cubic Co1 Pt7 (Fm-3m, No. 225), (001) plane strained biaxially by +2%, remaining dimensions unchanged by HISS → spin polarization near the Fermi level -38.87 %, largest on-site spin moment 2.581 μB
trigonal Ba2 Pb1 Te3 (P-3m1, No. 164), (0001) biaxial strain, ε = -2% by DFT-r2SCAN → calculated band gap 2.18 eV
monoclinic C1 Mo1 Si2 Ta1 Y2 (Cm, No. 8) by DFT-PBEsol → E_form -0.65 eV/atom
tetragonal B1 Ge1 Li1 O4 (I-4, No. 82), (110) biaxial strain, ε = -0.5% by DFT-PBEsol (remark: without LO-TO splitting) → highest phonon wavenumber at q = 0 (without LO–TO splitting) 931 cm-1
orthorhombic Pb5 S7 Sn2 (Immm, No. 71) by DFT-HSE06 → calculated band gap 0.39 eV
monoclinic In6 S7 (P21/m, No. 11) by DFT-HSE06 → calculated band gap 0.83 eV [expt.: band gap = 0.75 eV (intrinsic dark conductivity)]
trigonal Hg1 Mn3 Se3 Te1 (P3m1, No. 156), spin-paired calculation by DFT-r2SCAN → calculated density 6.573 g cm⁻³, mean NN distance 2.458 Å
monoclinic Ca1 O6 Sc2 Si1 (Cc, No. 9) by SevenNet-l3i5 (machine-learned potential) → E_form -3.17 eV/atom